How well do first-principles methods describe C6H8Be2F6N4 (C2/c)?

### Volume
| source | value | notes |
|---|---|---|
| measured | 9.22 Å³/atom | 223 K, diffraction |
| r²SCAN+rVV10 | 8.75 Å³/atom | calculated |